Computed values

TlRhFeHf in No. 216; DFT-PBEsol (remark: without LO-TO splitting); highest optical phonon frequency at Γ: 199 1/cm
AlHf₄C₃ in No. 194; DFT-r2SCAN; formation energy per atom: -1.02 eV per atom
hafnium silicate in No. 141, under uniaxial strain of +1% in the [001] direction, other dimensions fixed; GLLB-SC; directionally averaged hole effective mass (harmonic mean): 3.012 m_0
CaAgCl4 in I4/mcm; DFT-r2SCAN; electronic density of states near the Fermi level (within about 0.4 eV): 0.367 states/eV per atom
ordered WSe₁.₆Te₀.₄ in No. 156; HSE12; electronic density of states near the Fermi level (within about 0.4 eV): 0.259 states/eV per atom
Ta2V2CrRh in P-1; DFT-PBEsol; cell volume per atom: 14.4 Å³ per atom
Pt₉FeTi₂ in No. 123; PET-OMat-S (machine-learned potential) (remark: not the ground state); formation energy per atom: -0.65 eV per atom
AsSb in No. 194; r2SCAN+rVV10; theoretical band gap: 0.00 eV [experiment: AsSb (R3m): band gap 0 eV (metallic, no gap)]
MoWSi₃C₅ in No. 160, under biaxial strain of -1.5% in the (0001) plane; vdW-DF-cx; electronic density of states near the Fermi level (within about 0.2 eV): 0.337 states/eV per atom
NaC9H7O7 in P-1; DD-r2SCANH; theoretical band gap: 6.16 eV
Co₄PdPt₃ in No. 99; EAM (force field) (remark: without LO-TO splitting); highest optical phonon frequency at Γ: 272 1/cm
MnCoPd2Ni8 in I4mm; DFT-r2SCAN; unit-cell edge length a: 3.631 angstrom; unit-cell edge length c: 21.18 angstrom; density ρ: 9.472 g/cm³; mean nearest-neighbor separation: 2.479 angstrom
CaMnO3 in Pm-3m; SCAN+rVV10 (remark: not the ground state); maximum atom-resolved spin moment: 2.540 Bohr magnetons [experiment: CaMnO3 (perovskite, Pnma): ordered moment 2.6 μB (for Mn, neutron diffraction)]
BaBi2Nb2O9 in I4/mmm; WC (remark: doubtful: it includes the strain energy of another functional's geometry); formation energy per atom: -2.32 eV per atom
ordered Li₀.₅Na₀.₅AlSe₂ in No. 121, lattice parameters set to LiAgAl₂Se₄ values; TASK; electron band mass: 0.32 m_0
AlPtCoZr in No. 216; DFT-r2SCAN; electronic density of states near the Fermi level (within about 0.2 eV): 0.210 states/eV per atom; average Fermi velocity: 4.194 10⁵ m/s; spin polarisation in the vicinity of the Fermi level: 62.09 %; maximum atom-resolved spin moment: 1.734 Bohr magnetons
KRb₂As in No. 194, under biaxial strain of +1% in the (0001) plane; DFT-HSE06; theoretical smallest valence-to-conduction band gap at the same k-point: 0.569 eV; strain-induced change in total energy: 0.686 meV atom⁻¹; mean in-plane normal stress in the tension-positive convention: 0.300 GPa
cyanogen in No. 61, under an applied pressure of 2 GPa; PBEsol+D3(BJ); theoretical band gap: 4.36 eV
SnC₂N₂Te₂ in No. 2; r2SCAN+rVV10; directionally averaged hole effective mass (harmonic mean): 0.493 m_0
NiY₅S₄ in No. 87; DFT-r2SCAN; cell volume per atom: 21.5 Å³ per atom
Ga₃Y in No. 221, under biaxial strain of -1% in the (001) plane; DFT-r2SCAN; cell volume per atom: 18.8 Å³ per atom
Rh₃Cr₂ in No. 139; PBEsol+DMFT; long-time d-shell moment in the paramagnet (maximum over sites): 0.658 Bohr magnetons; maximum equal-time d-shell moment: 2.214 Bohr magnetons; mass enhancement factor: 1.494
C28H14O6 in P21/c; PBEsol+D3; directionally averaged hole effective mass (harmonic mean): 2.773 m_0
Pd₂MoTi₃ in No. 164, under an applied pressure of 12 GPa; DFT-r2SCAN; unit-cell edge length a: 4.367 angstrom; unit-cell edge length c: 10.63 angstrom; density ρ: 8.555 g/cm³; mean nearest-neighbor separation: 2.619 angstrom; minimum first-shell distance around Pd: 2.615 angstrom; maximum distance from Pd to its first-shell neighbors: 2.702 angstrom
PbSn4S5 in C2/m; PET-OMat-S (machine-learned potential); B_0: 53 GPa
Pt₂Cu₃Fe₄ in No. 44; EAM (force field) (remark: doubtful: it relaxed to a cell whose proportions differ from the given one's by over 8%); B_0: 152 GPa
HgScMg₂ in No. 139; PET-OMat-S (machine-learned potential) (remark: without LO-TO splitting); highest optical phonon frequency at Γ: 238 1/cm
C₂₀H₂₀S₂ in No. 2; SCC-DFTB+LJ (tight binding) (remark: doubtful); electron band mass: 7.31 m_0
Mo₂NbO₆ in No. 136; PBEsol+DMFT; long-time d-shell moment in the paramagnet (maximum over sites): 0.355 Bohr magnetons; maximum equal-time d-shell moment: 1.677 Bohr magnetons; mass enhancement factor: 1.515
molybdenum disulfide in No. 205, under an applied pressure of 2 GPa; HSEsol; magnetic moment: 0.67 Bohr magnetons per atom
Au₂PdTa₃ in No. 123; DFT-PBEsol; theoretical band gap: 0.00 eV
RuBaSbO₆ in No. 149; SevenNet-0 (machine-learned potential); B_0: 83 GPa